Calculated properties

Task: estimate the DFT-LDA result for Au₃InSnBi (R3).
Answer: near-Fermi-level density of states (DOS, window half-width ≈ 0.2 eV) 0.414 states/eV per atom

Q: What does HSEsol give for GaAlBAs₃ (Imm2)?
A: The computed smallest direct gap is 1.370 eV and the reciprocal of the direction-averaged inverse hole effective mass is 0.211 m₀.

Task: estimate the GFN1-xTB (tight binding) result for In₅P₂As₂Sb (Cm) ([100] axis strained uniaxially by +1.6%).
Answer: energy relative to the unstrained structure 1.201 meV per atom and uniaxial stress (+ tensile, − compressive) 0.870 GPa

Task: estimate the r²SCANh result for Rb₂PdSe₂ (Immm).
Answer: computed band gap E_g 1.76 eV

Task: estimate the PET-MAD-S 1.6 (machine-learned potential) result for La₂GaTe (Cmcm) (remark: without LO-TO splitting).
Answer: maximum zone-center phonon frequency (no LO-TO splitting) 139 1/cm

Task: estimate the v2-sregTM result for In4BiSb3 (I4mm).
Answer: near-Fermi-level density of states (DOS, window half-width ≈ 0.2 eV) 0.304 states/eV per atom

Task: estimate the DFT (PBEsol) result for Ca4Zn4S5Se3 (P3m1).
Answer: reciprocal of the direction-averaged inverse hole effective mass 0.500 m₀

Experiment gives unstrained ZnGeN2 (Pna21) a volume of 11.40 Å³/atom (diffraction).
Q: What does DFT (PBEsol) give for ZnGeN₂ (R3̄m) (biaxially strained by +1% in the (101̄0) plane)?
A: The volume is 9.6 Å3/atom.